Ca2ScNbO6 [Pmm2] | MACE-MPA-0+D3(BJ) (machine-learned potential) | B0 106 GPa
TaMoC2 [P4/mmm] | DFT (PBE) | B0 328 GPa
BeSe [Fm-3m] | GFN1-xTB (tight binding) | B0 100 GPa [experiment: BeSe (F-43m): bulk modulus 92.2 GPa]
PtCoSi [P63/mmc] | SevenNet-l3i5 (machine-learned potential) | B0 273 GPa
ordered Zr2In0.5Al0.5C [P-6m2] | SevenNet-0 (machine-learned potential) | B0 119 GPa
CaAl2HfO6 [P4/mmm] | MACE-MPA-0 (machine-learned potential) | B0 190 GPa
Ga2S3 [R-3c] | PET-OMat-S (machine-learned potential) | B0 83 GPa [experiment: Ga2S3 (Cc): bulk modulus 47 GPa (powder, high-pressure X-ray diffraction)]
TiAlN2 [P3m1] | DFT (PBEsol) | B0 202 GPa
LaBiRu2O6 [R3] | MACE-MPA-0 (machine-learned potential) | B0 135 GPa
In2AlP3 [I-4m2] | DFT (r2SCAN) | B0 76 GPa
NbCd3 [Pm-3m] | DFT (PBEsol) | B0 113 GPa
Hf2ZrSn3N8 [P1] | MACE-MPA-0 (machine-learned potential) | B0 75 GPa